First-principles data

PbGe₂SnTe₅ (P3m1), at p = 2 GPa
functional: r2SCAN+rVV10
volume per atom: 29 Å^3/atom

MoTeO₆ (Pmn2₁), biaxially strained by -1.5% in the (010) plane
functional: rev-vdW-DF2
remark: doubtful
cell length b: 13.79 Å
out-of-plane strain ε⊥ for the (010) orientation: 1.910 %

zincblende lithium bromide
functional: PBEsol
volume per atom: 25 Å^3/atom
experiment: LiBr (Fm-3m): volume 20.81 Å³/atom (diffraction)

Hf₃CrN₄ (Pm-3m)
functional: r2SCAN
N(E) within ~0.2 eV of EF: 0.257 states/eV per atom
spin polarisation in the vicinity of the Fermi level: 17.40 %
G_VRH: 178.7 GPa
polycrystalline Young's modulus (Hill): 439.0 GPa
elastic tensor component C11: 571.7 GPa
elastic tensor component C12: 118.8 GPa

cubic BaZrO3 (Pm-3m), started as Amm2
functional: r2SCAN
ΔE (vs. P63/mmc phase): -65.59 meV per atom

CoRh2O4 (Fd-3m), -1% biaxial strain in the (001) plane
functional: r2SCAN
electron band mass: 0.53 m₀

Cd₂HgZnTe₄ (Cm)
functional: PET-OMat-S (machine-learned potential)
remark: without LO-TO splitting
highest-frequency Γ mode without LO–TO splitting: 170 cm-1

wurtzite zinc oxide (P6₃mc), +3.6% shear deformation between [1-100] and [0001]
functional: PBE0@PBE
calculated minimum vertical band gap: 3.137 eV
experiment: unstrained ZnO (wurtzite, P63mc): band gap 3.35 eV (300 K, direct)

Sr₂RuNbO₆ (I4/m), biaxially strained by -4.5% in the (001) plane
functional: PBE
unit-cell edge length a: 5.391 Å
unit-cell parameter c: 8.358 Å
D_calc: 6.360 g/cm^3
avg. NN distance rNN: 2.092 Å
min. Nb–1NN distance: 1.936 Å
maximum first-shell bond length around niobium: 2.067 Å

Ti₂N₂O (Cmc2₁)
functional: PBEsol
volume per atom: 16 Å^3/atom

TiSiC₂ (R3m), +1.6% strain applied along the [11-20] axis
functional: GLLB-SC
remark: doubtful
hole effective mass (harmonic mean over directions): 1.692 m₀

PtGeAs (F-43m)
functional: r2SCAN
formation energy: -0.2 eV atom⁻¹

PX-phase lead titanate
functional: WC
calculated minimum vertical band gap: 2.293 eV

cubic perovskite lead metastannate
functional: GW (G₀W₀@PBE)
calculated energy band gap: 2.2 eV
experiment: PbSnO3 (Fd-3m): band gap 2.8 eV (powder, UV-vis diffuse reflectance)

LiNiO6Br (P312)
functional: PBE
remark: doubtful
mean Br-site bond distance (CN = 6): 1.823 Å

ZrCrN2 (P-3m1)
functional: PET-OMat-S (machine-learned potential)
remark: not the ground state
elastic tensor component C44: 120.4 GPa
VRH Poisson's ratio: 0.264
longitudinal acoustic velocity (polycrystalline average): 7.600 km/s
speed of sound (shear waves, polycrystal): 4.304 km/s
ΘD (elastic): 643.4 K

WMoO6, sheet, -2% uniaxial strain in its plane, at right angles to a shortest lattice vector
functional: PBE
unit-cell edge length a: 3.742 Å
cell length b: 3.773 Å
avg. NN distance rNN: 1.791 Å
vertical distance between the top and bottom atoms: 6.484 Å
min. O–1NN distance: 1.678 Å
maximum first-shell bond length around oxygen: 1.951 Å

WMoSe4 (P-3m1), -1% uniaxial strain along [11-20]
functional: MACE-MPA-0+D3(BJ) (machine-learned potential)
strain-induced change in total energy: 1.189 meV per atom
uniaxial stress (+ tensile, − compressive): -1.888 GPa

CuInAl (F-43m), on the lattice of AuInAl
functional: PBE
N(E) within ~0.2 eV of EF: 0.383 states/eV per atom
⟨vF⟩: 11.38 10⁵ m/s

AlB₃N₄ (Imm2)
functional: PBE+D3(BJ)
unit-cell edge length a: 2.640 Å
cell length b: 12.68 Å
unit-cell parameter c: 4.709 Å
D_calc: 2.432 g/cm^3
avg. NN distance rNN: 1.500 Å

Ba₂ZrHfO₆ (P4/mmm)
functional: LAK
calculated minimum vertical band gap: 4.258 eV

Co₃Fe (Pm-3m)
functional: PBE
N(E) within ~0.2 eV of EF: 1.019 states/eV per atom
⟨vF⟩: 3.125 10⁵ m/s
spin polarisation in the vicinity of the Fermi level: -68.08 %
maximum local spin moment: 2.605 μ_B

Fe₃CoNi₈ (Pmmm)
functional: PBEsol
volume per atom: 11 Å^3/atom

W2Mo2S3Te5 (Pm), -1.5% uniaxial strain along [100]
functional: HSE06@PBE
calculated minimum vertical band gap: 1.383 eV

orthorhombic Ag₃Sn, ε_biax = +2.4% in the (001) plane, all other strains zero
functional: PBEsol
avg. NN distance rNN: 2.942 Å
min. Sn–1NN distance: 2.963 Å
maximum first-shell bond length around tin: 3.031 Å

GaAl₂PAs₂ (Imm2)
functional: HSE06@PBE
calculated energy band gap: 2.2 eV

Sr₄RhVO₈ (P4/mmm)
functional: PBE+U
unit-cell edge length a: 3.938 Å
unit-cell parameter c: 12.56 Å

Sr₂TiNbO₆ (P4/mmm)
functional: PBEsol
elastic tensor component C33: 364.9 GPa
elastic tensor component C44: 87.77 GPa

ZrTi₃O₈ (Cm), ε_biax = +3% in the (010) plane, all other strains zero
functional: SevenNet-0+D3(BJ) (machine-learned potential)
strain-induced change in total energy: 22.86 meV per atom
average of the two in-plane principal stresses (tension taken as positive): 9.059 GPa

tetragonal zirconia, biaxially strained by -2.4% in the (001) plane
functional: PBE
out-of-plane strain ε⊥ for the (001) orientation: 1.179 %

Hf₃Si₃N₈ (R3)
functional: TPSS
volume per atom: 12 Å^3/atom

SnWS₄ (P3m1)
functional: rev-vdW-DF2
volume per atom: 21 Å^3/atom